First-principles data

revTPSS run on dipotassium peroxide (K₂O₂) in Cmce finished: a-axis length = 6.756 Å, lattice constant b = 7.030 Å, c-axis length = 6.476 Å; vs experiment: a = 6.736, b = 7.001, c = 6.479 Å (diffraction, on the paper's own axes)
BEEF-vdW run on GdNi in Cmcm finished: atomic volume = 21 A^3/atom; vs experiment: volume 20.66 Å³/atom (diffraction)
r2SCAN+D3 run on HoNiSb in F-43m finished: atomic volume = 20 A^3/atom; vs experiment: volume 20.46 Å³/atom (diffraction)
HSE06+D3 run on rock-salt ytterbium(II) selenide in Fm-3m finished: formation enthalpy = -2.3 eV/atom; vs experiment: formation enthalpy -443.9 kJ/mol (298 K, mean of second and third law, EuSe thermal functions used, Knudsen weight loss)